r2SCAN+D3(BJ) predicts that OsKOCl$_{4}$ (C2/m) (+1.6% uniaxial strain along [010], other dimensions held) (remark: doubtful: the k-mesh, or the interpolation on it, may be too coarse) has a net magnetic moment of 0.14 μB per atom.

HSE predicts that Cu$_{3}$Ti$_{2}$ (I4/mmm) has a net magnetic moment of 0.31 μB per atom.

HSE03 predicts that Mg6FeS6O2 (I4/mmm) has a net magnetic moment of 0.13 μB per atom.

BEEF-vdW predicts that V$_{3}$BaO$_{8}$ (C2/m) (+2% biaxial strain in the (001) plane) has a net magnetic moment of 0.08 μB per atom.

HSE gives Ru2Rh4CoCu (C222) a net magnetic moment of 0.77 μB per atom.

M08-HX gives MnNa$_{2}$TeO$_{6}$ (R3) (spins ferromagnetic) a net magnetic moment of 0.30 μB per atom.

AM05 gives PtCo$_{2}$Hf$_{2}$ (P4/mbm) a net magnetic moment of 0.10 μB per atom.

r²SCAN gives PtCr$_{2}$WC (P4/mmm) (on the lattice of WCr2PtN) a net magnetic moment of 0.00 μB per atom.

GGA-PBEsol gives CoPtCu6 (P-6m2) a net magnetic moment of 0.18 μB per atom.

optPBE-vdW gives Mn3Hg3S4Te2 (P3m1) (on the lattice of Zn3Hg3S4Te2) a net magnetic moment of 1.23 μB per atom.

r²SCAN gives Sr2Cr2O5 (Pmmm) (spins alternating (001) planes) (remark: doubtful) a net magnetic moment of 0.11 μB per atom.

GGA-PBEsol gives MgLa2CoO6 (R-3) (+1.6% uniaxial strain along [0001]) a net magnetic moment of 0.10 μB per atom.

SOGGA gives Co$_{3}$NiB$_{2}$ (Fmm2) a net magnetic moment of 0.44 μB per atom.

Experimentally, Ca2FeMoO6 (monoclinic double perovskite, P21/c) has a saturation moment per atom of 0.37 μB (ceramic, SQUID magnetometry). r²SCAN predicts that Ca2FeMoO6 (P4/mmm) (remark: doubtful) has a net magnetic moment of 0.38 μB per atom.

When PtNi (disordered, Fm-3m) is measured, the saturation moment per atom is 0.25 μB (disordered, vibrating sample magnetometer). r²SCAN gives L10 PtNi a net magnetic moment of 0.64 μB per atom.

HSE predicts that MnCaAsH (P4/nmm) (at 15 GPa) has a net magnetic moment of 0.61 μB per atom.

GGA-PBEsol gives Ag$_{2}$Ni$_{3}$Rh (Amm2) a net magnetic moment of 0.39 μB per atom.

GGA-PBEsol predicts that GaCo$_{3}$ (Immm) has a net magnetic moment of 1.09 μB per atom.

In the lab, unstrained MnB (Cmcm) shows a saturation moment per atom of 0.77 μB (10 K, vibrating-sample magnetometry). vdW-DF2 gives MnB (Cmcm) (-0.8% biaxial strain in the (010) plane) a net magnetic moment of 0.72 μB per atom.

GGA-PBEsol predicts that PdFePt$_{2}$ (Imm2) (on the lattice of Pt2FeCo) has a net magnetic moment of 0.89 μB per atom.

r²SCAN gives CuNi$_{2}$Co$_{7}$ (P3m1) (at 4 GPa) a net magnetic moment of 1.38 μB per atom.

GGA-PBEsol gives Cu3Co4Ru (Cm) (on the lattice of Rh3Co4Ru) a net magnetic moment of 0.86 μB per atom.

PBEsol+U gives Fe$_{2}$P$_{2}$O$_{7}$ (P2$_{1}$/c) a net magnetic moment of 0.73 μB per atom.

r²SCAN gives CrTi2NbN4 (Cm) (spins parallel) a net magnetic moment of 0.28 μB per atom.